Computed values

Zn8GaO14B2H3 (space group C2) / r2SCANh / calculated E_g: 3.7 eV
In6Se3S2 (space group R-3m) / DFT-HSE06 / calculated E_g: 0.0 eV
InHg2AgS4 (space group I-4) / r2SCAN+rVV10 / calculated E_g: 0.2 eV
Hg2PbI6 (space group C2/c) / DFT-HSE06 / calculated E_g: 2.5 eV
KBiP2S6 (space group P21) / DFT-HSE06 / calculated E_g: 3.1 eV; vs measured: band gap 2.3 eV (powder, 295 K, UV-vis diffuse reflectance)
K2Cu2ZrTe4 (space group Fmm2) / DD-r2SCANH with spin-orbit coupling / calculated E_g: 1.5 eV
ZrLaSbO6 (space group P312) / DFT-r2SCAN / calculated E_g: 4.0 eV
MoLa2O5 (space group P4/m) / DFT-r2SCAN / calculated E_g: 0.7 eV